In experiments on unstrained SnS2 (P-3m1), the static permittivity is 17.8 (in the basal plane).
Q: What does DFT (r2SCAN) give for cubic tin(IV) sulfide (Fd-3m) (under +1.8% shear between [001] and [110])?
A: The ε(0) is 12.6.

Task: estimate the DFT-PBEsol result for tetragonal ScBaGeF (P4/nmm) (+2% equibiaxial strain in (110)) (remark: doubtful).
Answer: ε(0) 21.6

Task: estimate the DFT-PBEsol result for tetragonal Li3NaO2 (P-4m2).
Answer: ε(0) 13.8

Q: What does DFT (r2SCAN) give for ZrMo2O8 (C2/c) (-1% uniaxial strain along [100])?
A: The ε(0) is 13.4.

Task: estimate the DFT-PBEsol result for orthorhombic Ta2AlLaO8 (Imm2).
Answer: ε(0) 39.1

Task: estimate the DFT (r2SCAN) result for rhombohedral Hf3Ge3N8 (R-3m).
Answer: ε(0) 24.0

Q: What does DFT-PBEsol give for monoclinic Ca6SSe5 (C2/m)?
A: The ε(0) is 12.0.

Task: estimate the r2SCAN+D3(BJ) result for tetragonal Sr2SeH2 (I4/mmm).
Answer: ε(0) 11.6

Q: What does DFT-PBEsol give for tetragonal Na2RbSbO4 (I-42m) (+1% equibiaxial strain in (001))?
A: The ε(0) is 7.0.

Task: estimate the DFT-PBEsol result for rhombohedral RhRbCs2F6 (R-3) (under +0.75% shear between [11-20] and [0001]).
Answer: ε(0) 8.7

Q: What does DFT-PBEsol give for orthorhombic CuLi4NBrCl (Imm2) (+1% equibiaxial strain in (010)) (remark: doubtful)?
A: The ε(0) is 9.4.

Q: What does DFT-PBEsol give for trigonal SnCaF6 (P312) (at 4 gigapascals)?
A: The ε(0) is 6.4.